Calculated properties

Compound; Symmetry; System; measured; Method; Volume [Å³/atom]
Ga₂Si₂O₇; P2₁/c, No. 14; -; -; HSE06 hybrid DFT; 11.0
Ti₃C₂P; P6₃/mmc, No. 194; -; -; r2SCAN meta-GGA; 11.8
Au2S; Pn-3m; -; volume = 21.09 Å³/atom (diffraction); r2SCAN meta-GGA; 24.5
Ca₃Ga₄O₉; Cmm2, No. 35; -; volume = 13.39 Å³/atom (diffraction); r2SCAN meta-GGA; 13.3
Pb2TiO4; Pnma; -; -; HSE06 hybrid DFT; 17.9
Hf₅Al₂C₃; R3̄m, No. 166; -; -; DFT (PBEsol); 15.5
La₉ErO₁₅; P1, No. 1; -; -; HSE06 hybrid DFT; 16.0
Na₄Sr₂TiAs₄; Cmc2₁, No. 36; -; -; HSE06 hybrid DFT; 27.4
FeIn(BO₃)₂; R3̄, No. 148; -; -; r2SCAN+U; 9.7
Lu₂Mo₄O₁₅; P2₁/c, No. 14; -; -; HSE06 hybrid DFT; 15.8
LaAg₁₀Al₂; C2/m, No. 12; no spin; -; r2SCAN meta-GGA; 18.6
LaTiSbO6; P312; -; -; HSE06 hybrid DFT; 13.5
Ti₂V; I4/mmm, No. 139; -; -; r2SCAN meta-GGA; 16.5
Cs₂N₂Cl; C2/m, No. 12; -; -; vdW-DF3-opt2; 31.2
Zr3Cd2O; P4132; -; -; r2SCAN+rVV10; 17.7
Sr₂MnTiO₆; Fm3̄m, No. 225; -; -; r2SCAN+U; 11.4
Zr₃RhN; Cmcm, No. 63; -; -; r2SCAN meta-GGA; 16.9
kesterite-type Cu₂MgSnSe₄; -; -; -; r2SCAN+rVV10; 23.7
Cu2B2SeS3; C2; -; -; r2SCAN+rVV10; 14.6
Mo6Co7; R-3m; -; volume = 12.90 Å³/atom (diffraction); r2SCAN meta-GGA; 12.8
KP; P2₁2₁2₁, No. 19; -; volume = 27.59 Å³/atom (diffraction); HSE06 hybrid DFT; 28.2
SrRh₂Ga₅; Immm, No. 71; -; -; r2SCAN meta-GGA; 18.5
A15-type V₃Ge; -; -; volume = 13.48 Å³/atom (diffraction); DFT (PBEsol); 13.0
SrZrO3; Pnma; -; volume = 13.79 Å³/atom (diffraction); r2SCANh; 13.8